DFT results

## rhombohedral Li2TaAsO6 (R-3, rhombohedral)
MACE-MPA-0 (machine-learned potential) results
shear modulus (VRH average): 106.8 GPa
Hill-averaged Young's modulus: 261.5 GPa
single-crystal elastic constant C11: 291.0 GPa
single-crystal elastic constant C12: 58.58 GPa
single-crystal elastic constant C13: 111.9 GPa
single-crystal elastic constant C33: 278.6 GPa

## orthorhombic RbMnInF6 (Imma, orthorhombic)
PBE+U results
formation energy: -2.95 eV atom⁻¹

## orthorhombic W2Co3Ni3 (Pmmm, orthorhombic)
DFT (r2SCAN) results
electronic density of states at the Fermi level N(EF): 1.091 states/eV per atom

## rhombohedral ordered Ge0.75Si0.25O2 (R-3, rhombohedral), (10-10)-plane biaxial strain: -2%
DFT (r2SCAN) results
unit-cell edge length c: 7.985 Å
crystal density: 6.410 g/cm3
mean nearest-neighbor separation: 1.829 Å
minimum first-shell distance around Ge: 1.860 Å
longest Ge–neighbour distance in the first coordination sphere: 1.952 Å
ε⊥ (normal to the (10-10) plane): 1.237 %

## monoclinic ordered Hf0.5Ti0.5O2 (P2_1, monoclinic)
DFT (PBEsol) results
V/N: 10.4 Å³/atom

## cubic MoCo2 (Fd-3m, cubic)
LAK results
electronic density of states near the Fermi level (within about 0.2 eV): 0.652 states/eV per atom
electron spin polarization in an energy window around EF: -29.98 %
maximum local spin moment: 1.922 Bohr magnetons

## InTe (Fm-3m), +0.5% biaxial strain in the (001) plane
DFT (PBE) results
electronic density of states near the Fermi level (within about 0.2 eV): 0.507 states/eV per atom
strain energy: 0.326 meV per atom
average of the two in-plane principal stresses (tension taken as positive): 0.324 GPa

## tetragonal Cs2PbSnBr6 (P4/mmm, tetragonal), in the unit cell of Cs2PbSnI6
DFT (PBE) results
mean nearest-neighbor separation: 3.399 Å
average distance from the Br site to its 2 nearest neighbors: 3.178 Å

## cubic TiLi3 (Pm-3m, cubic)
MACE-MPA-0 (machine-learned potential) results
remark: without LO-TO splitting
highest phonon wavenumber at q = 0 (without LO–TO splitting): 338 cm⁻¹

## monoclinic Pt3NiGe2Si2 (Pm, monoclinic)
PET-OMat-S (machine-learned potential) results
formation energy: -0.51 eV atom⁻¹

## Pd4SiGe3 (I4mm), -1.6% uniaxial strain along [100]
PBE+rVV10L results
electronic density of states near the Fermi level (within about 0.2 eV): 0.266 states/eV per atom
strain energy: 2.475 meV per atom
σ_uniaxial (tensile > 0): -3.243 GPa

## Hf2SSeTe2 (Cm), -1% biaxial strain in the (100) plane
PBE+D3(BJ) results
longest Hf–neighbour distance in the first coordination sphere: 2.878 Å
ε⊥ (normal to the (100) plane): 0.441 %

## ZrSnS4, sheet
DFT (PBEsol) results
computed energy band gap: 0.23 eV

## trigonal CoPtCu (P3m1, trigonal)
PET-OMat-S (machine-learned potential) results
formation energy: 0.01 eV atom⁻¹

## monoclinic ordered NiPtGe0.5Si1.5 (Pm, monoclinic), ε_[010] = +1.6%, uniaxial
MACE-MPA-0 (machine-learned potential) results
V/N: 14.3 Å³/atom

## rock-salt NbC (Fm-3m)
DFT (r2SCAN) results
V/N: 11.2 Å³/atom
lab value: volume 11.16 Å³/atom (diffraction)